crystal & symmetry & case & measured & method & volume [Å³ per atom] \\
\hline
Cs3BiO4 & Imm2 & - & - & hybrid DFT (HSE06) & 29 \\
HfTa2C & Cmmm & +1% uniaxial strain along [100] & - & PET-MAD-S 1.6 (machine-learned potential) & 16 \\
TiNbNi2Zn2 & P-3m1 & - & - & DFT (r2SCAN) & 13 \\
InGa5Al2As8 & C2 & at 3 GPa & - & DFT (r2SCAN) & 23 \\
TiAu6Sn & C2/m & - & - & DFT-PBEsol & 17 \\
Nb4CoPt3Al4 & Pm & - & - & DFT-PBEsol & 15 \\
TiRuAl2 & F-43m & +0.75% biaxial strain in the (111) plane & - & hybrid DFT (HSE06) & 14 \\
Zr5BSn3 & P63/mcm & - & - & DFT-PBEsol & 20 \\
beta-Li3TaO4 & - & -2% uniaxial strain along [100] & unstrained Li3TaO4 (C2/c): volume 9.43 Å³/atom (293 K, diffraction) & DFT (r2SCAN) & 9 \\
Ba2FeNbO6 & P4/mmm & P4/mmm order with 33% unlike pairs & - & PET-OMat-S (machine-learned potential) & 14 \\
Rb3RhClF5 & Cm & - & - & vdW-DF-cx & 22 \\
IrCu2Al4 & Cmmm & at 3 GPa & - & hybrid DFT (HSE06) & 14 \\